[HSE06] Sc2NiRuGa2 in Pmma, No. 51, 1 + 1 superlattice: volume = 16 Å³/atom
[r2SCAN] Ta3Pt in Pm-3n, No. 223: volume = 17 Å³/atom
[PBEsol] Pb3SnSeSTe2 in Cm, No. 8, 1 + 1 superlattice: volume = 30 Å³/atom
[HSE06] Ti4Cu3Ni3 in Cmmm, No. 65, 1 + 1 superlattice: volume = 13 Å³/atom
[r2SCAN] BaSr2TeSeS in P1, No. 1, 2 + 2 superlattice: volume = 34 Å³/atom
[TM] Mo6RhGa in Pm-3: volume = 15 Å³/atom
[PBEsol] metacinnabar (HgS): volume = 26 Å³/atom; vs experiment: volume = 25.05 Å³/atom (diffraction)
[TPSS] In2SbAs in P4/mmm, 1 + 1 superlattice: volume = 26 Å³/atom
[PET-OMat-S (machine-learned potential)] Cr2Co2SiGe in P-3m1, No. 164, 4 + 4 superlattice: volume = 12 Å³/atom
[PBEsol] CuRuAl2 in P4/mmm, No. 123, 2 + 2 superlattice: volume = 13 Å³/atom
[LDA] WO3 in P63, No. 173: volume = 11 Å³/atom; vs experiment: WO3 (P21/c): volume = 13.22 Å³/atom (diffraction)
[PBEsol] YbNiPtAs2 in P4/mmm, No. 123, 2 + 2 superlattice: volume = 17 Å³/atom